Simulation summary

* tetragonal SrCu2P4 (space group No. 139): mBEEF near-Fermi-level density of states (DOS, window half-width ≈ 0.2 eV) 0.262 states/eV per atom
* tetragonal titanium disulfide (space group No. 136), pressure: 4 GPa: DFT (LDA) near-Fermi-level density of states (DOS, window half-width ≈ 0.2 eV) 0.166 states/eV per atom
* tetragonal AuFe2Zn (space group No. 123): optB88-vdW near-Fermi-level density of states (DOS, window half-width ≈ 0.2 eV) 0.756 states/eV per atom, mean Fermi speed 3.047 10⁵ m/s, spin polarization near the Fermi level -65.59 %, largest local magnetic moment (spin contribution) 2.652 μ_B
* monoclinic CoPtAl5 (space group No. 8): DFT (LDA) near-Fermi-level density of states (DOS, window half-width ≈ 0.2 eV) 0.413 states/eV per atom
* tetragonal Cu3Sn (space group No. 139): HSE12 near-Fermi-level density of states (DOS, window half-width ≈ 0.2 eV) 0.168 states/eV per atom
* tetragonal CaZrPd2 (space group No. 123): PBEsol+SOC (remark: doubtful) near-Fermi-level density of states (DOS, window half-width ≈ 0.2 eV) 0.649 states/eV per atom
* tetragonal LaNi2P2 (space group No. 139), biaxially strained by +1% in the (001) plane: v2-sregTM near-Fermi-level density of states (DOS, window half-width ≈ 0.2 eV) 0.393 states/eV per atom
* monoclinic ZrTaWMo (space group No. 6): DFT (PBEsol) near-Fermi-level density of states (DOS, window half-width ≈ 0.2 eV) 1.011 states/eV per atom, mean Fermi speed 4.341 10⁵ m/s, G_Hill 59.18 GPa, Young's modulus (Voigt–Reuss–Hill average) 161.8 GPa, direction-averaged ω_p 6.390 eV, direction-averaged ρλ 6.920 10⁻¹⁶ Ω m²
* NbTi3Sb2P2 (space group P3m1), +3% uniaxial strain along [0001]: hybrid DFT (HSE06) near-Fermi-level density of states (DOS, window half-width ≈ 0.2 eV) 0.335 states/eV per atom, E_strain 6.914 meV atom⁻¹, uniaxial stress σ (positive in tension) 4.185 GPa
* tetragonal CaMn2Bi2 (space group No. 139), pressure: 0.5 GPa: DFT (PBEsol) near-Fermi-level density of states (DOS, window half-width ≈ 0.2 eV) 0.289 states/eV per atom, largest local magnetic moment (spin contribution) 3.674 μ_B [measured: CaMn2Bi2 (P-3m1): ordered moment 3.85 μB (for Mn, at 5 K, by neutron diffraction, on a powder)]
* gamma-molybdenum monocarbide, biaxially strained by +3% in the (10-10) plane: DFT (r2SCAN) near-Fermi-level density of states (DOS, window half-width ≈ 0.2 eV) 0.209 states/eV per atom, mean Fermi speed 5.371 10⁵ m/s, E_strain 44.05 meV atom⁻¹, mean biaxial stress (tension positive) 21.70 GPa
* AuAsTe4 (space group C2/m), +1.5% uniaxial strain along [100]: DFT (PBEsol) near-Fermi-level density of states (DOS, window half-width ≈ 0.2 eV) 0.503 states/eV per atom, E_strain 0.707 meV atom⁻¹, uniaxial stress σ (positive in tension) 0.592 GPa